Crystal; Symmetry; System; Functional; Remark; Result; measured
tetragonal CuRh2Zr; P4/mmm, no. 123; V_{Rh}^{0} defect, 32-atom supercell; r2SCAN+SOC; doubtful; N(E) within ~0.4 eV of EF 0.694 states/eV per atom; -
hexagonal Fe6MgP4; P-6m2, no. 187; -; r2SCAN meta-GGA; doubtful: the average over energy may be far from the value at the Fermi level itself, and can even change the other way; N(E) within ~0.4 eV of EF 0.856 states/eV per atom; -
triclinic Sn4Mg2Sr; P-1, no. 2; -; AM05; -; N(E) within ~0.4 eV of EF 0.405 states/eV per atom; -
Ru3AuAl4; Pmmm; Ga substituting for Al (next to 6 Al and 8 Ru), 1 in 16; r2SCAN+SOC; -; N(E) within ~0.4 eV of EF 0.247 states/eV per atom; -
ScPdAg; Cmcm; neutral Ag-on-Pd antisite, 36-atom cell; MS-B86bl; -; N(E) within ~0.4 eV of EF 0.459 states/eV per atom; -
orthorhombic Nb2TiGe6; C222, no. 21; V_{Nb}^{0} defect, 36-atom supercell; SCAN; -; N(E) within ~0.4 eV of EF 0.353 states/eV per atom; -
rhombohedral NbCuSe3; R-3, no. 148; -; OFR2; -; N(E) within ~0.4 eV of EF 0.450 states/eV per atom; -
FeB-type TiSi; Pnma; Sb substituting for Ti, 1 in 16; HISS; -; N(E) within ~0.4 eV of EF 0.306 states/eV per atom; -
orthorhombic GaZnZr2; Fmmm, no. 69; -; r2SCAN meta-GGA; -; N(E) within ~0.4 eV of EF 0.626 states/eV per atom; -
orthorhombic RhLaGe2; Cmcm, no. 63; V_{La}^{0} defect, 32-atom supercell; DFT (PBEsol); -; N(E) within ~0.4 eV of EF 0.552 states/eV per atom; -
SrMg6In6; C2/m; -; TM; -; N(E) within ~0.4 eV of EF 0.394 states/eV per atom; -
WNb2S4Se2; -; P_{Se} defect in a sheet, 1/8 substitution; DFT (PBEsol); -; N(E) within ~0.4 eV of EF 0.581 states/eV per atom; -
Cr3Si-type trimolybdenum silicide; -; La_{Mo} defect, 1/24 substitution; DFT (PBEsol); -; N(E) within ~0.4 eV of EF 0.517 states/eV per atom; -
NiIn3; P42/mnm; -; HSE06 hybrid DFT; -; N(E) within ~0.4 eV of EF 0.367 states/eV per atom; -
AlB2-type chromium diboride; -; -; optB88-vdW; -; "N(E) within ~0.4 eV of EF 0.708 states/eV per atom; spin polarization near the Fermi level 42.39 %; largest single-site spin moment (m_max) 1.255 μB"; ordered moment = 0.5 μB (hexagonal C32 (AlB2-type), single crystal, for Cr, neutron scattering)
tetragonal Ru4Fe4Ir; I4/mmm, no. 139; -; HSE06 hybrid DFT; -; "N(E) within ~0.4 eV of EF 0.553 states/eV per atom; spin polarization near the Fermi level -0.32 %; largest single-site spin moment (m_max) 3.293 μB"; -
NaAgTe2O7; Imma; -; DFT-LDA; -; N(E) within ~0.4 eV of EF 0.222 states/eV per atom; -
cubic Y3MgN; Pm-3m, no. 221; -; DFT-LDA; -; N(E) within ~0.4 eV of EF 0.920 states/eV per atom; -
trigonal WNb3Si2C6; P3m1, no. 156; Mo_{Nb} defect (site 1 of 3), 1/9 substitution; SOGGA; doubtful: the average over energy may be far from the value at the Fermi level itself, and can even change the other way; N(E) within ~0.4 eV of EF 0.467 states/eV per atom; -
tetragonal V2ZnO4; I41/amd, no. 141; Cu_{Zn} defect, 1/4 substitution; SOGGA; not the ground state; "N(E) within ~0.4 eV of EF 0.683 states/eV per atom; spin polarization near the Fermi level 77.61 %; net spin magnetization integrated over the cell 14.51 μB; largest single-site spin moment (m_max) 1.650 μB"; -
GdRu2Si2; I4/mmm; Ga substituting for Si, 10% Ga; LDA+U; -; "N(E) within ~0.4 eV of EF 0.537 states/eV per atom; spin polarization near the Fermi level -1.32 %; net spin magnetization integrated over the cell 36.01 μB; largest single-site spin moment (m_max) 6.930 μB"; -
triclinic CuMg7Si4; P-1, no. 2; closely spaced impurity pair; HSE06 hybrid DFT; -; N(E) within ~0.4 eV of EF 0.214 states/eV per atom; -
trigonal Sc2LaNO2; P-3m1, no. 164; -; DFT-LDA; -; N(E) within ~0.4 eV of EF 0.257 states/eV per atom; -
tetragonal Sn3Zn4AuSr2; P-4m2, no. 115; -; DFT-LDA; -; N(E) within ~0.4 eV of EF 0.337 states/eV per atom; -